tetragonal SrCu₂O₂ [I4₁/amd], uniaxial strain ∥ [110]: -0.8% by DFT-LDA → strain energy 0.186 meV atom⁻¹, axial stress under uniaxial loading (tensile positive) -0.532 GPa
orthorhombic KY₂F₇ [Cmmm] by DFT-LDA → enthalpy of formation -4.09 eV/atom
Ti4CAs2N [P-3m1] by r2SCAN meta-GGA → crystallographic density Dx 5.844 g/cm^3, nearest-neighbor distance averaged over all atoms 2.265 Å, unit-cell edge length a 3.201 Å, cell length c 11.76 Å, ⟨dNN⟩ (As site, 12-fold coordination) 2.902 Å
Mn3Fe2NiAl6 [Cmmm] by MACE-MPA-0 (machine-learned potential) → Hill-averaged shear modulus GH 74.25 GPa, VRH-averaged elastic modulus E 186.0 GPa, maximum zone-centre phonon frequency ω_max of the modelled cell 346.5 1/cm, mixing energy relative to MnFeAl₂ and MnNiAl₂ in the P4/mmm structure -0.737 meV atom⁻¹, ν (Hill average) 0.253, longitudinal sound velocity vl (polycrystalline) 6.376 km/s
orthorhombic ZrTa₂C [Cmmm], +2% biaxial strain parallel to (001) by optPBE-vdW → N(E) within ~0.2 eV of EF 0.591 states/eV per atom, Fermi velocity averaged over the Fermi surface 3.344 10⁵ m/s, strain energy 16.16 meV atom⁻¹, average in-plane stress (σxx + σyy)/2 (tensile > 0) 7.597 GPa
tetragonal NiZnF₄ [I4̄] by PBEsol+SOC → magnetic moment 0.33 μB/atom
Be2CdHgS4 [I-4] by DFT (PBEsol) (remark: doubtful) → κL,c(300 K) 3.470 W/(m·K)
monoclinic Cd₄Mg₂Se₃STe₂ [C2] by SevenNet-l3i5 (machine-learned potential) → Hill-averaged shear modulus GH 13.91 GPa, VRH-averaged elastic modulus E 37.47 GPa, ν (Hill average) 0.346, longitudinal sound velocity vl (polycrystalline) 3.566 km/s, speed of sound (shear waves, polycrystal) 1.729 km/s, Debye characteristic temperature from elastic data 185.4 K
orthorhombic ScNbO₄ [Cmc2₁], +1.6% biaxial strain parallel to (001) by r2SCAN meta-GGA (remark: without LO-TO splitting) → highest Γ-point phonon frequency 946 1/cm
KScS2 [P-3m1] by BEEF-vdW → volume per atom 23.9 Å³ per atom [lab value: KScS2 (R-3m): volume = 22.76 Å³/atom (292 K, diffraction)]
tetragonal CoPt₈ [I4/mmm] by HSE06 hybrid DFT → computed band gap 0.00 eV
trigonal Ga₄B₂As₃Sb₃ [P3m1] by r2SCAN meta-GGA → unit-cell edge length a 3.995 Å, cell length c 19.70 Å, crystallographic density Dx 5.431 g/cm^3, nearest-neighbor distance averaged over all atoms 2.365 Å, minimum distance from As to its nearest neighbors 2.065 Å, longest center-to-vertex distance in the As coordination polyhedron 2.433 Å